Simulation summary

Calculations on cooperite (platinum(II) sulfide) (at 6 GPa) with PBEsol (remark: doubtful: two programs disagree under PBEsol) yield a theoretical band gap of 0.53 eV. In experiments on PtS (P42/mmc) at ambient pressure, the band gap is 1.4 eV (powder, diffuse reflectance).
Calculations on LaAg2Al3 in P6/mmm, No. 191 with HSEsol yield a theoretical band gap of 0.00 eV.
With PET-MAD-S 1.6+D3(BJ) (machine-learned potential), we obtain for layered LiCoO2 in R-3m (+1.2% uniaxial strain along [1-100]) a mean lattice thermal conductivity at 300 K of 26.00 W/(m K), a lattice thermal conductivity across the c axis at 300 K of 35.30 W/(m K), a lattice thermal conductivity along the c axis at 300 K of 7.407 W/(m K) and a mean lattice thermal conductivity at 300 K with a single isotope of each element of 26.51 W/(m K). In experiments on unstrained LiCoO2 (R-3m), the thermal conductivity is 4 W/(m K) (polycrystal, 280 K, steady-state).
With PET-MAD-S 1.6+D3(BJ) (machine-learned potential), we obtain for SrCa2NSb in P4/mmm, No. 123 a bulk modulus of 60 GPa.
Calculations on Na2LiAg2AuC6 in C2, No. 5 with r2SCAN (remark: doubtful: two programs disagree under PBEsol) yield a mean distance from Au to its 2 nearest neighbours of 1.981 Å.
With WC, we obtain for Ag2CuSn in Imm2 (remark: doubtful: it includes the strain energy of another functional's geometry) a formation energy of 0.06 eV/atom.
Calculations on chalcopyrite CdSnAs2 in I-42d (-1% biaxial strain in the (100) plane) with HSE06 yield a theoretical band gap of 0.30 eV. When unstrained CdSnAs2 (chalcopyrite, I-42d) is measured, the band gap is 0.26 eV.
With PBEsol, we obtain for Rb2Li2SeTe in P4mm, No. 99 a lowest optical phonon at the zone centre (negative if imaginary) of 61.85 cm⁻¹, a mean lattice thermal conductivity at 300 K of 1.413 W/(m K), a lattice thermal conductivity across the c axis at 300 K of 1.717 W/(m K), a lattice thermal conductivity along the c axis at 300 K of 0.807 W/(m K) and a mean lattice thermal conductivity at 300 K with a single isotope of each element of 1.431 W/(m K).
With TASK, we obtain for FeSbS in Pmn21, No. 31 a density of states within about 0.2 eV of the Fermi level of 0.194 states/eV per atom, a spin polarisation near the Fermi level of 40.96 % and a largest spin moment on one atom of 1.179 μB.
With optB88-vdW, we obtain for TaNb3N4 in Cm, No. 8 (remark: doubtful: it includes the strain energy of another functional's geometry) a formation energy of -1.53 eV/atom.
Calculations on In2AlGaSe6 in P1, No. 1 with PBEsol yield a shear modulus (Hill average) of 16.26 GPa, a Young's modulus (Hill average) of 40.59 GPa, a highest zone-centre vibration of the computed cell of 395.3 cm⁻¹, an energy of mixing from InAlSe3 and InGaSe3 in the Cc structure of 0.472 meV/atom, a Poisson's ratio (Hill average) of 0.248 and a longitudinal speed of sound in a polycrystal of 3.120 km/s.
With HSE06+D3(BJ), we obtain for 1T-palladium diselenide a theoretical band gap of 0.00 eV. Measurements on PdSe2 (Pbca) find a band gap of 0.4 eV (thermal gap).
With revTPSS, we obtain for VSeBr in P21/m, No. 11 (at 4 GPa) a net magnetic moment of 0.67 μB/atom.
With B3LYP, we obtain for lanthanum niobate in Cmc21, No. 36 a theoretical band gap of 4.75 eV. In the lab, LaNbO4 (monoclinic fergusonite, C2/c) shows a band gap of 4.35 eV (powder, UV-vis diffuse reflectance).
Calculations on TiWGe2Si2 in C2, No. 5 with PBEsol yield a bulk modulus of 167 GPa.
Calculations on V2NbMo in P4/mmm (on the lattice of V2NbFe) with PBEsol yield a lowest optical phonon at the zone centre (negative if imaginary) of 138.5 cm⁻¹.
Calculations on La3GeSe2 in C2/m with BEEF-vdW yield a density of states within about 0.4 eV of the Fermi level of 0.457 states/eV per atom.
With r2SCAN, we obtain for Cd2Zn3STe4 in R3m, No. 160 a lattice constant a of 4.343 Å, a lattice constant c of 53.73 Å, a density of 5.470 g/cm³ and a mean distance to the nearest neighbour of 2.598 Å.
With r2SCAN, we obtain for SnSi4Ge5 in Imm2, No. 44 a lattice constant a of 3.995 Å, a lattice constant b of 20.00 Å, a lattice constant c of 5.658 Å, a density of 4.365 g/cm³, a mean distance to the nearest neighbour of 2.418 Å and a mean distance from Ge to its 4 nearest neighbours of 2.451 Å.
Calculations on AuAs3O8 in C2/m, No. 12 with r2SCAN (remark: without LO-TO splitting) yield a highest zone-center phonon frequency of 948 cm-1.
With GFN1-xTB (tight binding), we obtain for WZ indium phosphide (+0.5% uniaxial strain along [1-100]) an energy relative to the unstrained cell of 0.148 meV/atom and a uniaxial stress, positive in tension of 0.359 GPa.
Calculations on Nb2Ta2CN3 in P3m1 with r2SCAN+SOC yield a density of states within about 0.2 eV of the Fermi level of 0.490 states/eV per atom.
With r2SCAN, we obtain for SrMgIn4Pd2 in Immm, No. 71 a volume of 23.1 Å³/atom.
With HSE06, we obtain for TiVSi2 in Pmc21 (remark: doubtful: it includes the strain energy of another functional's geometry) a formation energy of -0.63 eV/atom.